First-principles data

- 1T-TaSe2 (space group P-3m1), +2% biaxial strain in the (0001) plane: rev-vdW-DF2 lattice parameter a 3.539 angstrom, lattice parameter c 6.198 angstrom, density 8.373 g/cc, mean nearest-neighbour (NN) spacing 2.617 angstrom, minimum first-shell coordination distance d_min of Ta 2.617 angstrom, maximum distance from Ta to its first-shell neighbors 2.617 angstrom [experimental value: unstrained TaSe2 (1T, P-3m1): density = 8.569 g/cm³; unstrained TaSe2 (P-3m1): a = 3.475, c = 6.278 Å (powder XRD)]
- ordered MoSe0.75S1.25 (space group No. 8), -2.4% (100) biaxial strain: r2SCAN+D3(BJ) lattice parameter a 26.06 angstrom, unit-cell parameter b 3.140 angstrom, lattice parameter c 5.432 angstrom, density 5.955 g/cc, mean nearest-neighbour (NN) spacing 2.413 angstrom, minimum first-shell coordination distance d_min of Mo 2.376 angstrom
- Chevrel phase Mo6CaS8, under uniaxial strain of -1.6% in the [0001] direction: GGA-PBEsol lattice parameter a 9.108 angstrom, lattice parameter c 11.11 angstrom, density 5.445 g/cc, mean nearest-neighbour (NN) spacing 2.408 angstrom, minimum first-shell coordination distance d_min of Mo 2.375 angstrom, maximum distance from Mo to its first-shell neighbors 2.737 angstrom [experimental value: unstrained Mo6CaS8 (rhombohedral, R-3): a = 9.19, c = 11.29 Å (hexagonal axes)]
- R8 silicon: GGA-PBEsol lattice parameter a 9.365 angstrom, lattice parameter c 5.604 angstrom, density 2.630 g/cc, mean nearest-neighbour (NN) spacing 2.359 angstrom [experimental value: Si (Fd-3m): density = 2.33 g/cm³ (bulk)]
- ordered Na0.5Li0.5IrO2 (space group No. 10): GGA-PBE lattice parameter a 5.192 angstrom, unit-cell parameter b 3.224 angstrom, lattice parameter c 5.587 angstrom, density 9.104 g/cc, mean nearest-neighbour (NN) spacing 2.157 angstrom, ∠(a, c) of the conventional cell 111.1 °
- TiNbCo6 (space group P4/mmm): r²SCAN lattice parameter a 3.574 angstrom, lattice parameter c 7.131 angstrom, density 9.011 g/cc, mean nearest-neighbour (NN) spacing 2.512 angstrom
- GdOsGa3 (space group Pm-3m): PBE+U lattice parameter a 6.476 angstrom
- NbMoN2 (space group No. 164), +0.8% (0001) biaxial strain: GGA-PBE lattice parameter a 2.919 angstrom, lattice parameter c 5.745 angstrom, density 8.495 g/cc, mean nearest-neighbour (NN) spacing 2.206 angstrom, minimum first-shell coordination distance d_min of Mo 2.198 angstrom, maximum distance from Mo to its first-shell neighbors 2.198 angstrom
- ordered InGa0.5Al0.5Se3 (space group No. 146), under uniaxial strain of +0.75% in the [0001] direction: GGA-PBEsol lattice parameter a 6.641 angstrom, lattice parameter c 18.19 angstrom, density 5.738 g/cc, mean nearest-neighbour (NN) spacing 2.575 angstrom, minimum first-shell coordination distance d_min of Ga 2.561 angstrom, maximum distance from Ga to its first-shell neighbors 2.625 angstrom
- In3AlN2Sb2 (space group Pmm2): GGA-PBEsol lattice parameter a 3.298 angstrom, unit-cell parameter b 4.289 angstrom, lattice parameter c 12.40 angstrom, density 6.088 g/cc, mean nearest-neighbour (NN) spacing 2.268 angstrom, minimum first-shell coordination distance d_min of Sb 2.701 angstrom
- ordered ScGa0.5Al0.5O3 (space group No. 146): GGA-PBEsol lattice parameter a 5.123 angstrom, lattice parameter c 13.47 angstrom, density 4.600 g/cc, mean nearest-neighbour (NN) spacing 1.938 angstrom
- tetragonal zirconium oxysulfide (space group No. 129): GGA-PBE lattice parameter a 3.611 angstrom, lattice parameter c 6.392 angstrom, density 5.550 g/cc, mean nearest-neighbour (NN) spacing 2.384 angstrom, minimum first-shell coordination distance d_min of O 2.200 angstrom, maximum distance from O to its first-shell neighbors 2.200 angstrom [experimental value: ZrOS (phase not stated): density = 4.87 g/cm³]